Computed values

Q: What does r2SCAN+rVV10 give for C2H7AgN6O (P21/c)?
A: The bulk modulus B0 is 28 GPa.

Task: estimate the r2SCAN+rVV10 result for BaAl4Se7 (Pc).
Answer: bulk modulus B0 35 GPa

Task: estimate the DFT-r2SCAN result for Ge2LuMn2 (I4/mmm).
Answer: bulk modulus B0 82 GPa

Q: What does r2SCAN+U give for LiFePO4 (Cmcm)?
A: The bulk modulus B0 is 118 GPa.
Measurements on LiFePO4 (olivine, Pnma) find a bulk modulus of 99 GPa (powder, 300 K, equation of state from X-ray diffraction).

Q: What does DFT-r2SCAN give for CoGe2Ni9 (P4/mmm)?
A: The bulk modulus B0 is 213 GPa.

Q: What does DFT-r2SCAN give for AlAuCaZn2 (Imm2)?
A: The bulk modulus B0 is 73 GPa.

Task: estimate the r2SCAN+U result for FeMnO8P2 (Pmn2_1).
Answer: bulk modulus B0 53 GPa

Q: What does DFT-r2SCAN give for C2SSbTi4 (P-6m2)?
A: The bulk modulus B0 is 163 GPa.